We ran HSE06 on TaNi2Al (Immm, No. 71) and found that its volume is 13 Å3/atom.
When black P (-2.25% uniaxial strain along [100]) is calculated with rVV10, the volume is 20 Å3/atom. When unstrained P (Cmce) is measured, the volume is 19.03 Å³/atom (293 K, diffraction).
We ran EDIP (force field) on 27R-SiC (+0.8% biaxial strain in the (0001) plane) and found that its volume is 11 Å3/atom. In experiments on unstrained SiC (27-layer polytype, R3m), the volume is 10.34 Å³/atom (diffraction).
When CsKLi4LaAcAs4 (Cm, No. 8) is calculated with PBEsol, the volume is 26 Å3/atom.
When NbV2Mo3 (C2/m) is calculated with PET-OMAD-S (machine-learned potential), the volume is 15 Å3/atom.
When CsRbLiSb (P21/m, No. 11) is calculated with SevenNet-0+D3(BJ) (machine-learned potential) (remark: doubtful: it relaxed to a cell whose proportions differ from the given one's by over 8%), the volume is 41 Å3/atom.
When La2AuAg3 (Pmm2) (at 3 GPa) is calculated with PBEsol, the volume is 22 Å3/atom.
When pyrochlore Lu2V2O7 (Fd-3m, No. 227) (at 6 GPa) is calculated with MACE-MPA-0 (machine-learned potential), the volume is 11 Å3/atom.